Computed values

CaF2 (space group Fm-3m), (311) surface, 8.2 Å film | HSEsol | calculated minimum direct band gap: 7.390 eV [experiment: bulk CaF2 (Fm-3m): smallest direct gap = 12.1 eV (far-UV reflectance)]
KBiO2 (space group C2/c), (100) surface, 9.6 Å film | TPSS | calculated minimum direct band gap: 2.260 eV